DFT results

the cobalt silver germanide CoAgGe2 (Pmc2_1, No. 26) was studied in DFT (PBEsol), where its volume per atom equals 15.1 Å³ per atom.
Within DFT (PBEsol), CsNC (Amm2, No. 38) is found to have a calculated max. energy gap near EF of 3.993 eV and a calculated HOMO-LUMO energy gap ΔEHL of 3.993 eV.
Within DFT (PBEsol), the Ru_Fe defect (next to 4 Co, 4 Fe and 4 Ni) in Fe6Co3PdNi2 intermetallic (Cmmm, No. 65) (8.33% Ru doping) is found to have a density of electronic states g(E) within roughly 0.4 eV on either side of the Fermi level of 1.102 states/eV per atom, a spin polarization ratio near the Fermi energy of -16.13 %, a total magnetic moment per cell of 38.65 μB and a largest local spin magnetic moment μ_spin of 2.610 μB.
Within optB88-vdW, the (100) face of lanthanum yttrium silicide LaYSi (I4/mmm, No. 139) (film 4.4 angstroms in thickness) is found to have a density of electronic states g(E) within roughly 0.2 eV on either side of the Fermi level of 1.351 states/eV per atom.
Within DFT-LDA, Ga3B3As2N4 (Cm) (remark: doubtful: it includes the strain energy of another functional's geometry) is found to have an alloy formation enthalpy from the P3m1 parent compounds GaBN2 and GaBAs2 of 238.5 meV atom⁻¹.
The (100) surface of Mn2RuGe (Ama2) (6.1 Å film) was studied in RPBE, where its workfunction equals 4.43 eV.
SrLa intermetallic (P-6m2, No. 187) was studied in PET-MAD-S 1.6 (machine-learned potential), where its formation energy from the elements equals 0.13 eV/atom.
A sheet of MoSSe (P-3m1) (2 layers) was studied in PBE+D3(BJ), where its calculated Eg equals 0.89 eV. As measured, MoSSe (Janus 1H monolayer, P3m1) has an optical gap of 1.75 eV (monolayer, 77 K, photoluminescence).
Within DFT (PBE), GeSi2 (I-4m2, No. 119) is found to have a length of lattice vector a of 3.939 Å and a lattice parameter c of 16.66 Å.
Within HSE06@PBE, Mg4SnGeSi2N8 (P1, No. 1) is found to have a calculated Eg of 4.05 eV.
Within DFT (PBE), the V_O⁰ defect (site 3 of 3) in ordered Mg0.8Cd0.2O (R-3m, No. 166) (periodic cell with 40 atoms) is found to have an average outward relaxation of the first-neighbor shell around the defect of -0.014 Å and a maximum atomic displacement in the host lattice of 0.129 Å.
The (100) face of strontium nickel germanide SrNi2Ge2 (I4/mmm, No. 139) (film 8.4 angstroms in thickness) was studied in DFT (PBE), where its workfunction equals 3.89 eV.